ordered Al$_{0.5}$Ga$_{0.5}$As (space group Pm, no. 6) by PBE+D3(BJ) → formation energy per atom -0.37 eV/atom
Ta$_2$Nb$_4$AsP$_5$ (space group Imm2, no. 44), under uniaxial strain of +1% in the [001] direction by DFT-r2SCAN → lattice parameter a 3.338 Å, length of lattice vector b 3.345 Å, length of lattice vector c 34.89 Å, density 8.213 g cm⁻³, average nearest-neighbor distance ⟨d$_{NN}$⟩ 2.546 Å, shortest Ta–X distance (X in the first shell) 2.526 Å
Re2S3Se, sheet, on the lattice of W2S3Se by DFT-PBE (remark: doubtful) → E$_{vac}$ − E$_F$ 4.38 eV
ZrSnSe4, sheet, -1.6% biaxial strain in its plane by revPBE → near-Fermi-level density of states (DOS, window half-width ≈ 0.2 eV) 0.189 states/eV per atom
hcp elemental ruthenium (space group P6$_3$/mmc, no. 194) by DFT-PBEsol → volume per atom 13.3 Å3/atom [observed: volume = 13.55 Å³/atom (diffraction)]
TiCr$_3$N$_2$ (space group Imm2, no. 44) by DFT-r2SCAN → calculated band gap 0.00 eV
Pb$_2$TaTiO$_6$ (space group Fm$\bar{3}$m, no. 225) by DFT (LDA) → calculated band gap 0.00 eV
YInAl$_2$N$_4$ (space group P2/m, no. 10) by DFT-PBEsol → static dielectric constant κ 32.8
InSn (space group Pm-3m) by revPBE → formation energy per atom 0.06 eV/atom
In2AsP (space group P3m1), +1% biaxial strain in the (0001) plane by DFT-r2SCAN → total energy per atom referenced to zero strain 2.208 meV/atom, mean in-plane stress (negative in compression) 1.316 GPa
Fe$_2$PtPd$_3$Ni$_2$ (space group Pmm2, no. 25), biaxially strained by +1.6% in the (001) plane by DFT-PBEsol → lattice parameter a 3.776 Å, length of lattice vector b 3.812 Å, length of lattice vector c 7.304 Å, density 11.74 g cm⁻³, average nearest-neighbor distance ⟨d$_{NN}$⟩ 2.581 Å, shortest Pd–X distance (X in the first shell) 2.532 Å
LiVSe2 (space group R-3m), at 4 GPa by PET-OMat-S (machine-learned potential) → volume per atom 17.3 Å3/atom
BaSeS (space group Cc, no. 9) by DFT-PBEsol → volume per atom 30.6 Å3/atom
NiAg$_2$Al$_5$ (space group Pmm2, no. 25), biaxially strained by +1.2% in the (001) plane by MACE-MPA-0 (machine-learned potential) → volume per atom 15.7 Å3/atom
ZrSi$_7$C$_8$ (space group P3m1, no. 156) by PET-OMAD-S (machine-learned potential) (remark: without LO-TO splitting) → highest Γ-point phonon frequency 898 cm-1
antifluorite dilithium sulfide, biaxially strained by +2.4% in the (110) plane by DFT-PBE → lowest zone-center optical phonon frequency (negative if imaginary) 279.0 cm-1, mean high-frequency relative permittivity 3.864